According to rSCAN, a free-standing 2D crystal of ordered In0.5Ga0.5S (keeping the InGaSe2 lattice) (remark: doubtful) has an orientationally averaged effective hole mass (harmonic average) of 2.538 m_e.

According to DFT (PBEsol), zinc-blende ZnS (space group No. 216) (under biaxial strain of +1% in the (001) plane, other dimensions fixed) has a total energy per atom referenced to zero strain of 1.513 meV atom⁻¹ and a half-trace of the in-plane stress tensor (compression negative) of 1.659 GPa.

As measured, unstrained CaH2O2 (P-3m1) has a highest zone-centre phonon of 3620 cm⁻¹ (Raman spectroscopy). At the PBE+D3(BJ) level, CaH2O2 (space group P-3m1) (+1.5% biaxial strain in the (0001) plane) (remark: without LO-TO splitting) shows an ω_max(Γ) of 3717 1/cm.

According to DFT (PBE), trigonal magnesium orthogermanate (Mg2GeO4) (space group No. 164) has an ε_s of 9.

According to HSEsol, HfCl3 (space group P63/mcm) has a calculated band gap E_g of 0.0 eV.

In the lab, unstrained La2O3 (P-3m1) shows a band gap of 5.4 eV (single crystal, optical absorption edge). According to revPBE, hexagonal La2O3 (space group P-3m1) (-3% biaxial strain in the (0001) plane) has a calculated band gap E_g of 3.8 eV.

In experiments on AgCl (Fm-3m) at ambient pressure, the band gap is 3.2 eV (indirect). At the DFT (PBEsol) level, rock-salt AgCl (space group Fm-3m) (at 4 GPa) shows a calculated band gap E_g of 0.7 eV.

At the DFT (PBE) level, Co3Ni2Si10 (space group C2/m) (-3% uniaxial strain along [010]) shows a mean density of states in a window of roughly ±0.4 eV centred on E_F of 0.218 states/eV per atom, a total energy per atom referenced to zero strain of 7.304 meV atom⁻¹ and a uniaxial normal stress (compression negative) of -5.881 GPa.

At the DFT (PBEsol) level, rhombohedral VLi3Te3S (space group No. 160) shows a bulk elastic modulus of 10 GPa.

According to DFT (PBEsol), orthorhombic chromium tin sulfide CrSnS4 (space group No. 65) has a calculated band gap E_g of 0.0 eV.

According to PW91, monoclinic titanium vanadium platinum silicide Ti2VPtSi4 (space group No. 6) (P = 4 GPa) has a mean density of states in a window of roughly ±0.2 eV centred on E_F of 0.495 states/eV per atom.

According to PBE+D3(BJ), tetragonal BiCaS2F (space group No. 129) has an E_form of -1.9 eV per atom.